Calculated properties

## PbV2O6 (space group C2/m, monoclinic)
DFT-HSE06 results
heat of formation: -2.17 eV/atom
measured: PbV2O6 (Pnma): formation enthalpy -1842 kJ/mol (room-temperature solution calorimetry)

## BaHfF6 (space group R-3m, rhombohedral)
DFT-PBEsol results
C33: 98.21 GPa
C44: 14.99 GPa
Hill-averaged Poisson ratio: 0.323
longitudinal wave velocity of the polycrystalline aggregate: 3.748 km/s
polycrystalline transverse sound velocity: 1.916 km/s
θD^el: 257.7 K

## YAlF6 (space group Fm-3m), +3% biaxial strain in the (001) plane
DFT-PBEsol results
energy relative to the unstrained structure: 21.20 meV atom⁻¹
average in-plane stress (tensile positive): 6.723 GPa

## WNb2Mo3 (space group Amm2, orthorhombic)
PET-MAD-S 1.6 (machine-learned potential) results
bulk modulus B: 163 GPa

## ZrTa2 (space group Fd-3m, cubic)
DFT-r2SCAN results
unit cell dimension a: 7.851 Å
density: 12.44 g/cm³
nearest-neighbor distance averaged over all atoms: 2.936 Å

## purple plague (AuAl2) (space group Fm-3m, cubic)
DFT-PBEsol results
lowest zone-center optical phonon frequency (negative if imaginary): 230.3 cm-1

## Li2MgZnAs2 (space group P-4m2, tetragonal), (2,2) superlattice
DFT-PBEsol results
heat of formation: -0.61 eV/atom

## tolovkite (IrSbS) (space group P213)
DD-r2SCANH results
calculated bandgap: 2.13 eV